compound; symmetry; case; theory; remark; result; lab value
In₂Ga₂P₃As; -; thin film exposing the (112̄0) face, about 10 Å thick (on the ordered crystal's own axes); HSE06; -; computed bandgap 2.0 eV; -
Lu₃Au₅; No. 189; -; r²SCAN; -; "elastic stiffness c33 140.2 GPa; elastic stiffness c44 42.85 GPa; frequency of the highest optical mode at Γ in the computed cell 135.6 cm⁻¹; Hill-averaged Poisson ratio 0.338; longitudinal sound velocity vl (polycrystalline) 3.302 km s⁻¹; transverse sound velocity vt of the polycrystalline aggregate 1.633 km s⁻¹"; -
ScPt₅P; No. 123; Vac(Pt)⁰ defect (12-fold site), 28-atom cell; r²SCAN; -; "average outward breathing displacement of the defect's nearest neighbours -0.030 Å; displacement d_max of the most displaced host atom 0.075 Å"; -
Ba₂AuZn₃; No. 69; Vac(Ba)⁰ defect (next to 2 Au and 10 Zn), 36-atom cell; r²SCAN; -; "average outward breathing displacement of the defect's nearest neighbours -0.030 Å; displacement d_max of the most displaced host atom 0.080 Å"; -
TiOsRuSi; No. 216; -; PBEsol; -; "density of states N(E) averaged over approximately EF ± 0.4 eV 0.060 states/eV per atom; polycrystalline shear modulus in the Voigt-Reuss-Hill approximation 144.0 GPa; Young's modulus (Voigt–Reuss–Hill average) 369.2 GPa; elastic stiffness c11 509.0 GPa; elastic stiffness c12 169.2 GPa; elastic stiffness c44 128.9 GPa"; -
Y5InGa2; Fmmm; Tl substituting for In, 1 in 4; LDA; -; density of states N(E) averaged over approximately EF ± 0.4 eV 1.077 states/eV per atom; -
FeBiO₄; No. 109; (110) facet, 9.7 Å film; PBEsol+DMFT; -; "long-time d-shell moment in the paramagnet (maximum over sites) 3.699 μ_B; highest instantaneous on-site magnetic moment of the d electrons 3.838 μ_B"; -
SiO₂; No. 122; Fe(Si) defect, 12.5% Fe; optPBE-vdW; -; "computed largest spacing between adjacent energy levels near the Fermi level 2.408 eV; computed electronic gap between occupied and empty levels 0.668 eV"; undoped SiO2 (α-quartz, P3121): band gap = 8.9 eV
Hf₂WTiO₈; No. 71; -; r²SCAN; -; formation energy -3.1 eV per atom; -
K2Ag2TiSe4; C222; neutral Se-on-Ag antisite (site 2 of 2), 36-atom cell, from the pure elements; SevenNet-l3i5 (machine-learned potential); -; formation energy 0.9 eV; -
Ba₂CaBiO₆; No. 148; Vac(Ba)⁰ defect, 30-atom cell; r²SCAN; -; "average outward breathing displacement of the defect's nearest neighbours 0.183 Å; displacement d_max of the most displaced host atom 0.200 Å"; -
InAlPSb; No. 156; (112̄0) facet, 8.5 Å film; HSE06; -; computed bandgap 1.7 eV; -
Mg2CdZn2O5; R-3m; -; r²SCAN; -; "cell length a 3.058 Å; c 37.77 Å"; -
AgGaP₂Se₆; No. 163; freestanding sheet, 1 layer; LDA; -; VBM depth below vacuum 5.6 eV; -
Cs₂UI₆; No. 164; (101̄0) facet, 7.1 Å film; PBEsol; doubtful: the cells may be in different spin or electronic states, so their differences needn't come from the stated change; surface energy per unit area 0.1 J m-2; -
Ba₂PdAu₆Si; No. 166; Vac(Ba)⁰ defect, 30-atom cell, from the pure elements; PBEsol; -; formation energy 3.3 eV; -
Ba₃NiSb₂O₉; No. 164; Sn(Sb) defect, 1 in 4; r²SCAN; -; "cell length a 5.746 Å; c 7.080 Å; average distance from the dopant site to its 6 nearest neighbors 2.069 Å; change in average atomic volume -0.530 %"; -
KLiZnO₂; No. 12; -; OFR2; -; computed bandgap 2.3 eV; -
Pt5Al; P4/mmm; -; r2SCAN+SOC; -; density of states N(E) averaged over approximately EF ± 0.2 eV 0.955 states/eV per atom; -
Cs₂P₂MnSe₆; No. 14; As(Se) defect (site 2 of 3), 8.33% As; HSE06; -; "computed largest spacing between adjacent energy levels near the Fermi level 1.111 eV; computed electronic gap between occupied and empty levels 1.111 eV; cell spin magnetic moment 9 μ_B; largest local spin magnetic moment μ_spin 4.641 μ_B"; undoped Cs2P2MnSe6 (P21/c): band gap = 2.19 eV (powder, 295 K, diffuse reflectance)
BeZn₄S₅; No. 119; (100) facet, 7.4 Å film; mBEEF; -; VBM depth below vacuum 6.5 eV; -
CdZn2SSe2; I-4m2; (100) surface, 4.0 Å film; HISS; -; VBM depth below vacuum 6.5 eV; -
SmSF; No. 129; Vac(Sm)⁰ defect, 24-atom cell, from the pure elements; SevenNet-l3i5 (machine-learned potential); -; formation energy 8.9 eV; -
Ba₃Sc₂Bi₄; No. 12; -; PET-OMat-S (machine-learned potential); -; lowest q = 0 optical phonon frequency ν_opt (minus sign if imaginary) 35.83 cm⁻¹; -